First-principles data

Cs2NiSb2 (space group I4/mmm) / HSE06 / theoretical smallest direct band-gap energy Eg,dir 0.51 eV
RuRh8 (space group I4/mmm), pair: Rh Ru / PET-MAD, in a cluster expansion on structures that the potential relaxed and DFT didn't / proportion of antisites at 1000 K predicted by a cluster expansion of machine learning interatomic potential energies 88.9 % / ordering energy from an MLIP-based cluster expansion 8 meV per atom
AgOs3O9 (space group P6/mmm) / PBEsol / density ρ 8.04 g/cm^3 / N(EF) 0.48 per eV per atom
LaCoSi (space group P4/nmm) / r²SCAN+rVV10 (remark: the magnetic order is undecided) / total magnetic moment per atom 0.0 μ_B/atom
hexagonal La2Ni7 / r2SCAN / density ρ 8.66 g/cm^3 / energy relative to competing phases -1 meV per atom / E_coh 4.75 eV atom⁻¹ / N(EF) 0.68 per eV per atom; vs measured: density 8.36 g/cm³ (Ce2Ni7 type, X-ray density, X-ray powder diffraction)
Rb2CoPdF6 (space group P4/mmm) / r²SCAN+U / cell volume per atom 15 Å3/atom
SrMg2 (space group Fd-3m) / r2SCAN / formation energy from the elements -0.1 eV atom⁻¹; vs measured: SrMg2 (Laves phase, P63/mmc): formation enthalpy -21.3 kJ/mol
Cs2NaAuF6 (space group I4/mmm) / r²SCAN+rVV10 / density ρ 5.63 g/cm^3 / energy relative to competing phases 1 meV per atom / E_coh 3.56 eV atom⁻¹
TlAg3O3 (space group P-62m) / r2SCAN / cell volume per atom 17 Å3/atom
Th2ICl7 (space group C2) / r²SCAN+rVV10 / density ρ 4.52 g/cm^3
tetragonal double perovskite Cs2AgAuCl6 / PBE / cell volume per atom 32 Å3/atom; vs measured: volume 29.98 Å³/atom (diffraction)
Rh2BiSb (space group Pmn21) / r2SCAN / K0 132 GPa
LaMn3Cr4O12 (space group C2/c) / r²SCAN+U / total magnetic moment per atom 1.2 μ_B/atom
Fe3VO6 (space group C2) / r²SCAN+U / cell volume per atom 11 Å3/atom
ThOsPtSi2 (space group P4/nmm) / r2SCAN / formation energy from the elements -1.0 eV atom⁻¹
HfCu2P2 (space group P-3m1) / r2SCAN / density ρ 8.03 g/cm^3 / E_coh 4.90 eV atom⁻¹ / N(EF) 0.10 per eV per atom
CsCuThTe3 (space group Cmcm) / DD-r²SCANH with spin-orbit coupling / theoretical VBM–CBM gap 2.0 eV
KLuF4 (space group I4_1/a) / PBE / formation energy from the elements -3.6 eV atom⁻¹
KScO2 (space group R-3m) / PBE / formation energy from the elements -2.7 eV atom⁻¹
Na2ZnSiSe4 (space group I-4) / r²SCAN+rVV10 / cell volume per atom 25 Å3/atom
MgTiV2N4 (space group P-3m1) / r2SCAN / cell volume per atom 9 Å3/atom
BaFe2Se4 (space group I4/m) / r2SCAN / density ρ 5.14 g/cm^3 / E_coh 4.09 eV atom⁻¹
Fe(OH)Cl (space group Cmc2_1) / r2SCAN / density ρ 3.45 g/cm^3 / energy relative to competing phases 56 meV per atom / E_coh 3.91 eV atom⁻¹
Na3Mn4Sb4 (space group P4mm) / r2SCAN / largest atomic magnetic moment 4.09 μ_B / magnetic polarization J 0.00 T / magnitude of the spin polarization at the Fermi level 0.0 % / ferromagnetic stabilization energy relative to the lowest competing magnetic order -196 meV per magnetic atom